First-principles data

| formula | space group | case | theory | remark | result | experimental value |
|---|---|---|---|---|---|---|
| Mg₃OI₄ | Ima2 | - | DFT (PBE) | - | formation energy -1.37 eV/atom | - |
| FeCuRbF₇ | I4mm | - | DFT (r2SCAN) | - | theoretical density 3.55 g/cc; atomization energy per atom 3.87 eV/atom | - |
| Sb2O2(SO4) | I-42d | - | DFT (PBE) | - | formation energy -1.28 eV/atom | - |
| Sn3S13 | Cm | metal: Li, role: cathode | r2SCAN+rVV10 | - | V_avg (vs. Li, lower cutoff 1.5 V) 2.09 V; specific capacity Q for Li at potentials ≥ 1.5 V 902 mAh/g; volume change on Li uptake down to 1.5 V 78 % | - |
| TiFe₃O₆ | P1̄ | - | r2SCAN+U | - | V/N 10.9 Å³ per atom | - |
| Mg₄YbTe₅ | I4̄ | - | hybrid DFT (HSE06) | - | computed energy band gap 2.51 eV | - |
| Ca₂MgSi₂O₇ (dicalcium magnesium disilicate) | C2/c | - | DFT (r2SCAN) | - | computed energy band gap 5.42 eV | Ca2MgSi2O7 (P-421m): optical gap 7.0 eV (roughly, between 10 K and room temperature, from the excitation spectra of Eu²⁺) |
| V₃LiO₂N₂ | P6₃/mmc | - | DFT (r2SCAN) | - | net magnetic moment μ 0.00 Bohr magnetons per atom | - |
| FeMn₂Cl₆ | P4₂/mnm | - | r2SCAN+U | - | V/N 22.5 Å³ per atom | - |
| MoOTe | P4/nmm | - | r2SCAN+rVV10 | - | net magnetic moment μ 0.00 Bohr magnetons per atom | - |
| KBeF₃ (potassium trifluoroberyllate) | Pm3̄m | - | DFT (r2SCAN) | - | formation energy -3.10 eV/atom | - |
| NiCdFr₂F₆ | R3̄m | - | r2SCAN+U | the magnetic order is undecided | maximum atomic magnetic moment μ_max 1.75 Bohr magnetons; Js 0.00 T; energy advantage of parallel spin alignment over the best alternative arrangement 0.0 meV per magnetic atom | - |